With MACE-MPA-0 (machine-learned potential), we obtain for Hf2W2C3 [#12] a cell volume per atom of 12.9 Å³/atom. With r2SCAN+D3(BJ), we obtain for V2Sn3S10 [C2/m] a DOS within ~0.4 eV of E_F of 0.451 states/eV per atom. Calculations on Mn6Al5Ge [#65] with r2SCAN meta-GGA yield a net magnetization of 1.37 μB per atom. With PBEsol+SOC, we obtain for Mn3Co4Ga [P4/mmm] a DOS within ~0.2 eV of E_F of 0.713 states/eV per atom, a largest on-site spin moment of 2.723 Bohr magnetons and a largest magnitude of the atomic orbital moment μ_L of 0.030 Bohr magnetons. Calculations on C6H8N2O2 [#14] (at 2 GPa) with r2SCAN+D3(BJ) yield a hole effective mass m_h* harmonically averaged over directions of 2.221 mₑ. With TM, we obtain for MoWIr4Ga2 [#123] a DOS within ~0.2 eV of E_F of 0.366 states/eV per atom. With SevenNet-0 (machine-learned potential), we obtain for As3Se3O [#176] (remark: doubtful: it relaxed to a cell whose proportions differ from the given one's by over 8%) a lowest zone-centre optic mode frequency (negative when imaginary) of -93.24 1/cm. Calculations on KAt [P63/mmc] with DFT (PBEsol) yield a total energy with respect to the NaCl-type structure of 57.21 meV per atom. Calculations on CuAg3Si2Se6 [#1] (at 4 GPa) with MS-PBEl yield a computed lowest direct band-gap energy E_dir of 0.683 eV. Calculations on cubic AlN [#216] with SCAN+rVV10 yield a cell volume per atom of 10.4 Å³/atom. In experiments on AlN (P63mc), the volume is 10.43 Å³/atom (diffraction). Calculations on CH3PbNO [Pnma] with r2SCAN+rVV10 yield an effective mass of electrons of 0.88 mₑ. Calculations on B5PAs2Sb2 [I-4m2] with r2SCAN meta-GGA yield a ΔH_f of 0.08 eV/atom.